Crystal  Space group  System  lab value  Method  Remark  Highest zone-center phonon frequency [cm-1]
ordered GaAs0.4Sb0.6  R-3m, rhombohedral  on the lattice of In5As2Sb3  -  r2SCAN  doubtful: this method may have relaxed the cell to another structure than the given one; without LO-TO splitting  195
As2BaTi  P63/mmc, hexagonal  -  -  HISS  without LO-TO splitting  285
Mg2SeTe  P4/mmm  +3.38% shear strain between [100] and [001]  -  PBEsol  without LO-TO splitting  247
cubic double perovskite strontium aluminum tantalate  -  -2.4% uniaxial strain along [001]  -  r2SCAN  without LO-TO splitting  891
CdNaS4SnTl  I-4, tetragonal  -  -  r2SCAN  without LO-TO splitting  350
BeHg2Zn2Te5  R3m  -  -  r2SCAN  without LO-TO splitting  467
Hf2PtV3  R-3m, rhombohedral  +0.75% uniaxial strain along [0001]  -  PET-OMAD-S (machine-learned potential)  without LO-TO splitting  312
CdZn4S2Te3  R3m  -  -  Stillinger-Weber (force field)  without LO-TO splitting  417
Bi2In2Se5  P-3m1, trigonal  -4.5% biaxial strain in the (0001) plane, other dimensions held  -  SevenNet-0+D3(BJ) (machine-learned potential)  without LO-TO splitting  190
NiAs-type baria  -  -  BaO (Fm-3m): highest zone-centre phonon = 146 cm⁻¹ (infrared TO mode)  PET-OMAD-S (machine-learned potential)  without LO-TO splitting  416
Ru5Ti  Cmmm, orthorhombic  -  -  PBEsol  without LO-TO splitting  254
magnesium aluminium oxide spinel  Fd-3m, cubic  -1.6% biaxial strain in the (111) plane  unstrained MgAl2O4 (cubic spinel, Fd-3m): highest zone-centre phonon = 768 cm⁻¹ (single crystal, confocal Raman)  PBEsol  without LO-TO splitting  768
Pt2Mo-type MoNi2  Immm  -3% biaxial strain in the (001) plane  -  HSE06  without LO-TO splitting  290
Mg3O5Sr2  Immm, orthorhombic  +0.8% uniaxial strain along [001]  -  HSE06  without LO-TO splitting  591
ordered In0.5Sc0.5BN2  I-42m, tetragonal  -  -  PBEsol  without LO-TO splitting  852
antifluorite dimagnesium silicide  -  +2% biaxial strain in the (111) plane, other dimensions held  unstrained Mg2Si (Fm-3m): highest zone-centre phonon = 267 cm⁻¹ (at 300 K)  r2SCAN  without LO-TO splitting  280
BaSrHgSb2  Cmc21  -  -  PBEsol+D3(BJ)  without LO-TO splitting  174
Ti2CuAl3  Cmmm  -  -  HISS  without LO-TO splitting  370
Bi3ScSe3Te3  R3m, rhombohedral  -  -  r2SCAN+D3(BJ)  without LO-TO splitting  244
beta-tellurium(VI) oxide  -  +3% uniaxial strain along [0001], other dimensions held  -  PBEsol  without LO-TO splitting  759
ordered Hg0.5Zn0.5Se0.75Te0.25  Cm, monoclinic  -1.2% biaxial strain in the (001) plane  -  PET-MAD-S 1.6 (machine-learned potential)  without LO-TO splitting  215
NaTiSe2  I-4m2  -  -  PBEsol  without LO-TO splitting  319
GeInNi  F-43m, cubic  -  -  PBEsol  without LO-TO splitting  197
ordered HgSi0.25Ge0.75  R3m, rhombohedral  -  -  PBEsol  without LO-TO splitting  417
Zr4Ag3In  P4/mmm  -  -  PBEsol  without LO-TO splitting  212
Ag3Cu2In  P-6m2  -  -  PBEsol  without LO-TO splitting  212
Ge3HfO8  C2/m, monoclinic  -  -  r2SCAN  without LO-TO splitting  832
ScGa2Al2N5  R3m  -1% biaxial strain in the (0001) plane  -  r2SCAN  without LO-TO splitting  815
Cl6Cs2InLi  P-3m1, trigonal  -0.75% uniaxial strain along [1-100]  unstrained Cl6Cs2InLi (R-3m): highest zone-centre phonon = 321 cm⁻¹ (powder, Raman)  PBEsol  without LO-TO splitting  341
AlCo2Mn  Fm-3m, cubic  -1.2% biaxial strain in the (111) plane  -  CHGNet 0.3.0 (machine-learned potential)  without LO-TO splitting  308
BrF2Rb  R-3m, rhombohedral  -2.25% biaxial strain in the (0001) plane  -  HISS  without LO-TO splitting  495
ordered Zr0.5Ti0.5Te2  C2/m, monoclinic  +2.4% uniaxial strain along [100]  -  rVV10  without LO-TO splitting  225